| Formula | Space group | Case | measured | Functional | Result |
|---|---|---|---|---|---|
| bcc Fe | Im-3m | - | volume = 11.64 Å³/atom (10 K, diffraction) | DFT (PBE) | atomic volume 12 Å3/atom |
| MnFeCoNi5 | Pmmm | - | - | DFT (PBEsol) | formation energy per atom -0.1 eV atom⁻¹ |
| TaNbP4 | Cm, #8 | +3.6% uniaxial strain along [100], other dimensions held | - | DFT (PBEsol) | total energy per atom referenced to zero strain 23.10 meV per atom; uniaxial stress (+ tensile, − compressive) 12.68 GPa |
| Y3AlO6 | R-3, #148 | - | - | HSE06@PBE | computed Eg (direct) 6.340 eV |